Simulation summary

According to HSE06, Cs5AuO2Te (space group P4/mmm) has a theoretical Eg of 2.21 eV. Measurements on TaPt2 (Cmcm) find a = 8.403, b = 4.785, c = 4.744 Å (diffraction, on the paper's own axes). At the PBEsol level, TaPt2 (space group Cmcm) (+0.75% uniaxial strain along [100]) shows a lattice parameter a of 8.453 Å, a b of 4.787 Å, a c-axis lattice parameter of 4.715 Å, a density ρ of 19.88 g cm⁻³, a mean nearest-neighbour (NN) spacing of 2.706 Å and a shortest Pt–neighbor distance in the first coordination shell of 2.706 Å. At the MACE-MPA-0+D3(BJ) (machine-learned potential) level, ordered BiSBr0.5I0.5 (space group Pmm2) (remark: doubtful: it relaxed to a cell whose proportions differ from the given one's by over 8%) shows a formation energy of -0.68 eV/atom. According to M06, ordered BeGe0.5Si0.5P2 (space group I-4) has a theoretical smallest direct gap of 2.727 eV. At the r2SCAN level, ScZrSnC (space group P-6m2) shows a lattice parameter a of 3.373 Å, a c-axis lattice parameter of 14.72 Å, a density ρ of 6.111 g cm⁻³ and a mean nearest-neighbour (NN) spacing of 2.506 Å. At the HISS level, ScAgGa (space group P-6m2) (-0.75% uniaxial strain along [1-100]) shows an average DOS within approximately ±0.2 eV of the Fermi level of 0.372 states/eV per atom, a mean carrier speed at the Fermi energy of 6.749 10⁵ m/s, an energy difference ΔE with respect to the unstrained lattice of 0.487 meV/atom and a uniaxial stress (tension positive) of -1.333 GPa. At the r2SCAN level, WNi3Cu2 (space group P4/mmm) shows an electrical resistivity at 300 K of 13.9 μΩ-cm. At the r2SCAN level, Fr2ScInI6 (space group Fm-3m) shows a theoretical smallest direct gap of 2.092 eV. At the HSE06 level, TaPtZn2 (space group P4mm) (remark: without LO-TO splitting) shows a highest optical phonon frequency at Γ of 201 1/cm. According to PET-MAD-S 1.6 (machine-learned potential), Sc3InN4 (space group Cmmm) (+1.5% biaxial strain in the (001) plane) has a cell volume per atom of 11.9 A^3/atom. According to PET-MAD-S 1.6 (machine-learned potential), Mg2ZnCdS4 (space group I-4) has a compression modulus of 63 GPa. According to PET-OMat-S (machine-learned potential), Sn5C (space group P3m1) has a lowest zone-center optical phonon frequency (negative if imaginary) of 25.46 1/cm. At the optB88-vdW level, SrAuCuGe2 (space group I-4m2) shows a formation energy of -0.45 eV/atom. According to rVV10, ZrOHI (space group R-3m) has a formation energy of -1.80 eV/atom. According to PBEsol, Sc2ZnSnO6 (space group R3) (+2% uniaxial strain along [0001]) has an energy difference ΔE with respect to the unstrained lattice of 2.520 meV/atom and a uniaxial stress (tension positive) of 3.530 GPa. At the MS-B86bl level, MgTaCo2 (space group P4/mmm) shows a magnetization M of 0.33 μ_B/atom.